Simulation summary

## Sr<sub>3</sub>Ag<sub>2</sub>O<sub>5</sub> (space group Immm)
HSE06 results
computed band gap: 1.1 eV

## Mg<sub>2</sub>NbN<sub>3</sub> (space group P2<sub>1</sub>/c)
DD-r2SCANH with spin-orbit coupling results
computed band gap: 2.4 eV

## defect chalcopyrite HgGa<sub>2</sub>Se<sub>4</sub> (space group I-4)
r²SCAN results
computed band gap: 1.4 eV
expt.: band gap 1.95 eV (300 K, unpolarized, optical absorption)

## Y<sub>2</sub>SiI<sub>2</sub> (space group R-3m)
HSE06 results
computed band gap: 0.5 eV

## Ga<sub>5</sub>As<sub>3</sub>S<sub>3</sub> (space group Cm)
r2SCAN+rVV10 results
computed band gap: 1.8 eV

## AlSnBi (space group I4mm)
r2SCAN+rVV10 results
computed band gap: 0.0 eV

## Ba<sub>2</sub>OTe (space group P4/nmm)
HSE06 results
computed band gap: 1.6 eV
expt.: optical gap 2.93 eV (for light polarised perpendicular to c, at an unstated temperature, by optical absorption, on a thin flake of a single crystal)

## Y<sub>3</sub>GaS<sub>2</sub> (space group Immm)
HSE06 results
computed band gap: 0.0 eV

## Al<sub>2</sub>SnO<sub>5</sub> (space group P-1)
DD-RSH-CAM with spin-orbit coupling results
computed band gap: 6.0 eV

## SrLaMgTaO<sub>6</sub> (space group P2<sub>1</sub>)
HSE06 results
computed band gap: 5.9 eV

## Ge(OH)Br (space group P-1)
an optimally tuned hybrid with spin-orbit coupling results
computed band gap: 4.5 eV

## La4Nb3VO16 (space group P-4)
DD-RSH-CAM with spin-orbit coupling results
computed band gap: 6.2 eV

## Pd<sub>5</sub>Ga<sub>2</sub>Ge (space group Pbam)
r²SCAN results
computed band gap: 0.0 eV

## Ga<sub>4</sub>SnSb<sub>2</sub>Te (space group I-42m)
HSE06+D3 results
computed band gap: 1.0 eV

## Li2HgSiTe4 (space group I-42m)
HSE06 results
computed band gap: 1.6 eV

## Ca<sub>3</sub>AlSbO<sub>7</sub> (space group I4mm)
HSE06 results
computed band gap: 3.7 eV

## Bi<sub>2</sub>SiO<sub>5</sub> (space group Cmc2<sub>1</sub>)
HSE06 results
computed band gap: 4.1 eV

## Na<sub>3</sub>BiO<sub>4</sub> (space group P2/c)
HSE06 results
computed band gap: 2.7 eV
expt.: band gap 2.61 eV (monoclinic, powder)

## ZnIn<sub>2</sub>SnP<sub>4</sub> (space group I-4)
G0W0 with spin-orbit coupling results
computed band gap: 1.5 eV

## RaAl<sub>2</sub>O<sub>4</sub> (space group P6<sub>3</sub>22)
HSE06 results
computed band gap: 5.3 eV

## GaAl3P4 (space group P-43m)
HSE06 results
computed band gap: 2.3 eV

## ordered AgAlTe<sub>1.5</sub>S<sub>0.5</sub> (space group C2)
HSE06 results
computed band gap: 2.1 eV

## CsCuScS<sub>3</sub> (space group Cmcm)
HSE06 results
computed band gap: 0.2 eV

## BaSrMgTeO6 (space group F-43m)
HSE06 results
computed band gap: 4.3 eV